Simulation summary

crystal & symmetry & case & theory & remark & theoretical energy gap [eV] & measured \\
\hline
SrCa₃O₄ & C2/m, no. 12 & - & DD-r2SCANH with spin-orbit coupling & - & 6.5 & - \\
Sr₃Sn₄Te₇ & R3, no. 146 & - & HSE06 & - & 1.5 & - \\
BaLaFeH₇ & F-43m, no. 216 & - & HSE06 & - & 1.4 & - \\
K₂PtAs₂ & Cmcm, no. 63 & - & HSE06 & - & 0.9 & - \\
RbYO₂ & R-3m, no. 166 & - & HSE06 & - & 5.2 & - \\
Na2ZnGeO4 & Pc & - & HSE06 & - & 4.6 & - \\
Y₁₀Mg₁₁In₁₂O₄₄ & P1, no. 1 & - & r2SCAN & - & 2.8 & - \\
LiRhSe₂ & P-3m1, no. 164 & - & HSE06 & - & 1.3 & - \\
PbGaF7 & Imma & - & HSE06 & - & 5.2 & - \\
Zn₃S₂F₂ & I-4m2, no. 119 & - & r2SCAN & - & 2.9 & - \\
zirconium nitride fluoride & P2₁/c, no. 14 & - & r2SCAN+D4 & - & 2.6 & - \\
GdCu₂ & P6/mmm, no. 191 & - & r2SCAN & - & 0.0 & - \\
SmCuO₂ & R-3m, no. 166 & - & HSE06 & 4f levels left out & 3.8 & - \\
ZnBeO₂ & I-42d, no. 122 & - & HSE06 & - & 4.6 & - \\
Ta₂Se₃ & P-6m2, no. 187 & no spin & r2SCAN+rVV10 & - & 0.0 & - \\
Pt₅Sn & P-62m, no. 189 & - & r2SCAN & - & 0.0 & - \\
Ca₂NiPd & Fm-3m, no. 225 & - & r2SCAN+rVV10 & - & 0.0 & - \\
Ba₂CaCrO₆ & Fm-3m, no. 225 & - & r2SCAN+U & - & 0.7 & - \\
CuScS₂ & P2/m, no. 10 & - & HSE06 & - & 1.6 & CuScS2 (P3m1): band gap = 2.05 eV (powder, diffuse reflection spectroscopy) \\
Cs₂KRhF₆ & Fm-3m, no. 225 & - & HSE06 & - & 4.7 & - \\
YBF & P-3m1, no. 164 & - & r2SCAN+rVV10 & - & 0.0 & - \\
BaLu₂Te₄ & Pnma, no. 62 & - & r2SCAN+rVV10 & - & 1.0 & - \\
Ta₄NbC₄H & I4/m, no. 87 & - & r2SCAN & - & 0.0 & - \\
HgU₂O₇ & C2/m, no. 12 & - & HSE06 & - & 3.0 & - \\
MoBS3 & P-3m1 & - & r2SCAN+rVV10 & - & 1.2 & - \\
Sr2AlH4I3 & P21 & - & HSE06 & - & 4.7 & - \\
CdW₂O₂S₅ & C2, no. 5 & - & r2SCAN+D4 & - & 1.7 & - \\
Li₂ThN₂ & P-3m1, no. 164 & - & r2SCAN+rVV10 & - & 2.6 & - \\
half-Heusler LiCdAs & F-43m & - & HSE06 & - & 0.7 & - \\
Ba₂InSbSe₅ & Cmc2₁, no. 36 & - & r2SCAN+rVV10 & - & 1.1 & band gap = 1.92 eV (powder) \\
ScAlAs₂ & P3m1, no. 156 & - & HSE06+D3 & - & 0.9 & - \\
CdSb2O4 & C2/m & - & HSE06 & - & 3.4 & - \\